DFT results

Pd8P [I4/mmm] / r2SCAN / mean net atomic charge of Pd from Bader analysis 0.00 e / mean net atomic charge of P from Bader analysis 0.02 e
strontium titanate [R-3] / r2SCAN / 3d orbital population per Ti atom (occupied states) 2.0 / centre of gravity of the occupied Ti 3d states with respect to the top of the valence band -2.51 eV / 2p orbital population per O atom (occupied states) 5.0 / centre of gravity of the occupied O 2p states with respect to the top of the valence band -1.67 eV
La4SbAsTe2 [P2/m] / r2SCAN+rVV10 / computed bandgap 0.00 eV
GaYSi [P3m1] / r2SCAN / elastic tensor component C11 185 GPa / elastic tensor component C12 77.2 GPa / elastic tensor component C13 56.3 GPa / elastic tensor component C33 65.2 GPa / elastic tensor component C44 69.0 GPa / elastic tensor component C14 -8.4 GPa
Tl2B12H12 [Fm-3] / r2SCAN / Tl-site V_zz 0.00 ×10²¹ V/m² / B-site V_zz -0.73 ×10²¹ V/m² / electric field gradient asymmetry η at the boron nucleus 0.11 / unsigned quadrupole coupling constant (QCC) of B 0.721 MHz / highest zero-field quadrupole resonance frequency of the B nuclei 0.361 MHz / H-site V_zz 1.95 ×10²¹ V/m²
Li2TiOsO6 [R3] / r2SCAN / nearest-neighbour bond length d(Os–O) 1.88 Å / nearest-neighbour bond length d(Ti–O) 1.90 Å / nearest-neighbour bond length d(Li–O) 1.99 Å
rhombohedral perovskite potassium niobate / r2SCAN / unsigned quadrupole coupling constant (QCC) of Nb 16.1 MHz / highest zero-field quadrupole resonance frequency of the Nb nuclei 2.68 MHz / O-site V_zz 2.03 ×10²¹ V/m² / electric field gradient asymmetry η at the oxygen nucleus 0.06 / unsigned quadrupole coupling constant (QCC) of O 1.25 MHz / highest zero-field quadrupole resonance frequency of the O nuclei 0.376 MHz; vs lab value: KNbO3 (Amm2): quadrupole coupling 23.1 MHz (for Nb, for ⁹³Nb)
PdRh2Nb [P4/mmm] / r2SCAN / shear modulus G 122 GPa / E-modulus 315 GPa / Poisson's ratio 0.29 / theoretical density 11.4 g/cc / bulk modulus 254 GPa / universal anisotropic index 0.33